MACE-MPA-0 (machine-learned potential) predicts that Nb2Hf2GeSi (space group P4mm) (remark: without LO-TO splitting) has a highest phonon wavenumber at q = 0 (without LO–TO splitting) of 342 cm^-1. r²SCAN gives Al3P2As (space group I-4m2) a softest optical mode frequency at q = 0 (negative if unstable) of 117.3 cm^-1, a direction-averaged lattice contribution to the thermal conductivity at 300 K of 55.38 W/mK, a κ_lat ⊥ c at 300 K of 63.26 W/mK and an average κL at 300 K (isotopically pure) of 55.38 W/mK. r²SCAN+D3(BJ) predicts that HgB2C8P8 (space group P-3m1) (remark: doubtful) has a directional harmonic mean hole mass ⟨1/mh*⟩⁻¹ of 1.958 m₀. BEEF-vdW gives AgAuSn8 (space group C222) (under biaxial strain of +2% in the (100) plane, other dimensions fixed) (remark: doubtful: it relaxed to a cell whose proportions differ from the given one's by over 8%) an average DOS within approximately ±0.2 eV of the Fermi level of 0.502 states/eV per atom, an energy relative to the unstrained structure of 6.084 meV atom⁻¹ and an average in-plane stress (tensile positive) of 1.697 GPa. PBEsol gives Ti2MoZr6N3 (space group C2/m) (-2% [010] uniaxial strain) (remark: without LO-TO splitting) a highest phonon wavenumber at q = 0 (without LO–TO splitting) of 689 cm^-1. HSE06 gives ZrIrCu (space group Cmcm) a softest optical mode frequency at q = 0 (negative if unstable) of 89.75 cm^-1. HSEsol gives HfMoS3Te (space group P3m1) (under biaxial strain of +1.6% in the (0001) plane, other dimensions fixed) an average DOS within approximately ±0.2 eV of the Fermi level of 0.239 states/eV per atom. PBEsol gives InSn2Te3 (space group P-3m1) an average DOS within approximately ±0.2 eV of the Fermi level of 0.400 states/eV per atom, a ħω_p (directional average) of 3.979 eV, an unscreened plasma energy in the basal plane of 3.842 eV, an intraband plasma frequency ωp (E ∥ c) of 4.239 eV, a product of resistivity and electron mean free path, averaged over directions of 23.15 10⁻¹⁶ Ω m² and a basal-plane ρλ of 24.21 10⁻¹⁶ Ω m². M06 predicts that Au2CdSiS3Te (space group Cm) has a theoretical direct band gap of 2.033 eV. PET-OMAD-S (machine-learned potential) predicts that NiGaSn (space group F-43m) has a V/N of 17.0 Å³/atom. HSE06 gives LaYGaIn (space group F-43m) an average DOS within approximately ±0.2 eV of the Fermi level of 0.374 states/eV per atom, a mean Fermi speed of 6.153 10⁵ m/s, a Hill shear modulus of 29.50 GPa, a Hill Young's modulus EH of 75.49 GPa, an elastic modulus C11 of 75.14 GPa and an elastic modulus C12 of 48.03 GPa. PBEsol gives CaLaPdZn (space group F-43m) a ΘD (elastic) of 220.8 K. HSE06 gives Ba2IrZnO6 (space group Fm-3m) (pressurized to 3 GPa) (remark: not the ground state) a softest optical mode frequency at q = 0 (negative if unstable) of 119.5 cm^-1. HSE06 predicts that SrSnSSe (space group P4/mmm) has a V/N of 27.7 Å³/atom. PBEsol gives chalcostibite CuSbS2 (space group Pnma) (-0.5% uniaxial strain along [001]) a softest optical mode frequency at q = 0 (negative if unstable) of 30.51 cm^-1, a direction-averaged lattice contribution to the thermal conductivity at 300 K of 3.341 W/mK and an average κL at 300 K (isotopically pure) of 3.353 W/mK. Experimentally, unstrained CuSbS2 (Pnma) has a thermal conductivity of 1.5 W/(m K) (300 K). DD-RSH-CAM gives LaAgMo2O8 (silver lanthanum molybdate) (space group I-4) (under biaxial strain of +3% in the (001) plane, other dimensions fixed) a theoretical Eg of 5.79 eV.